crystal & space group & case & theory & remark & result & experiment \\
\hline
W3S2Se4 & P3m1 & +1.5% uniaxial deformation along [11-20] & LDA & - & mean electron mass 0.40 electron masses & - \\
TiC & P63/mmc & - & r2SCAN & - & energy of formation -0.60 eV per atom & TiC (B1, Fm-3m): formation enthalpy -179.6 kJ/mol (298 K) \\
K2GeBr3Cl2I & Cm & - & PBEsol & doubtful & hole mass (harmonic mean over directions) 1.400 m_e & - \\
Zn2AlSbO6 & R3 & - & MACE-MPA-0 (machine-learned potential) & - & shear modulus (Hill average) 87.81 GPa; Young's modulus (Hill average) 227.7 GPa; elastic constant C11 336.2 GPa; elastic constant C12 146.6 GPa; elastic constant C13 110.9 GPa; elastic constant C33 281.7 GPa & - \\
NbMo7 & P4/mmm & at 5 GPa & LDA & - & density of states within about 0.2 eV of the Fermi level 0.549 states/eV per atom & - \\
C2H4O2SSe & Pc & P = 3 GPa & r2SCAN+rVV10+SOC & - & volume 10.1 Å³ per atom & C2H4O2SSe (Pc) at ambient pressure: volume 11.87 Å³/atom (173 K, diffraction) \\
ordered Hf0.5Ti0.5TaSi4 & P2 & - & rev-vdW-DF2 & - & volume 14.9 Å³ per atom & - \\
Hg4CoY5 & P4/mmm & - & PBEsol+DMFT & - & largest lasting moment of a d shell in the paramagnet 0.736 μB; largest instantaneous moment of a d shell 1.597 μB; mass enhancement of the quasiparticles 1.358 & - \\
PtPdNb6 & Pm-3 & - & revTPSS & - & energy of formation -0.26 eV per atom & - \\
C4Te6 & P21/c & - & r2SCAN+D3(BJ) & doubtful: it includes the strain energy of another functional's geometry & energy of formation 0.81 eV per atom & - \\
TeO2 & P-421m & - & r2SCAN+D3(BJ) & doubtful & calculated band gap 3.09 eV & TeO2 (P41212): optical gap 3.5 eV \\
UPt4Cd & F-43m & - & PBEsol+SOC & not the ground state & net moment 0.15 μB per atom & - \\